Formula; Space group; experiment; Theory; Result
monoclinic InYRa2O5; P2_1/m; -; HSE06; theoretical min. direct gap 3.48 eV
monoclinic Fe7O10; C2/m; -; r2SCAN+U; theoretical min. direct gap 0.70 eV
orthorhombic dipotassium triselenide; Cmc2_1; density = 3.31 g/cm³ (directly measured, not X-ray density); HSEsol; "theoretical min. direct gap 1.65 eV; theoretical density 3.52 g/cm3; energy above the lowest-energy combination of other phases -33 meV per atom"
orthorhombic SrBa2Cl6; Immm; -; r2SCAN0; "theoretical min. direct gap 7.78 eV; theoretical density 3.39 g/cm3; energy above the lowest-energy combination of other phases 6 meV per atom"
tetragonal Tl2TeBr6; I4/m; Tl2TeBr6 (P4/mnc): optical gap = 2.06 eV (optical); HSE06; theoretical min. direct gap 2.83 eV
orthorhombic HgPbO2F2; Fdd2; -; HSE06; theoretical min. direct gap 1.24 eV
tetragonal ZrBaN2; P4/nmm; smallest direct gap = 1.99 eV (298 K, diffuse reflectance); r2SCAN; theoretical min. direct gap 1.46 eV
BiCuSeCl2; Pnma; band gap = 1.33 eV (powder, 300 K, diffuse reflectance); HSE06; theoretical min. direct gap 1.80 eV